{"compound": "MgO", "method": "HSE06", "remark": "without LO-TO splitting", "highest phonon wavenumber at q = 0 (without LO–TO splitting) [cm^-1]": 393, "lab value": "highest zone-centre phonon = 396 cm⁻¹ (rocksalt, single crystal, 300 K, infrared spectroscopic ellipsometry)"}
{"compound": "α-CuInSe2", "method": "PBEsol", "lattice parameter a [Å]": 5.763, "cell length c [Å]": 11.596, "lab value": "a = 5.79, c = 11.62 Å (chalcopyrite)"}
{"compound": "monoclinic ZrCl4", "space_group": "P2/c", "method": "PBE+D3", "formation energy [eV per atom]": -1.93, "lab value": "formation enthalpy = -2.0325 eV/atom (polycrystal, 298.15 K, chlorination calorimetry)"}
{"compound": "monoclinic Na6Si3OS8", "space_group": "P21/c", "method": "revPBE", "lattice parameter a [Å]": 7.008, "b lattice parameter [Å]": 14.786, "cell length c [Å]": 17.957, "β [°]": 110.63}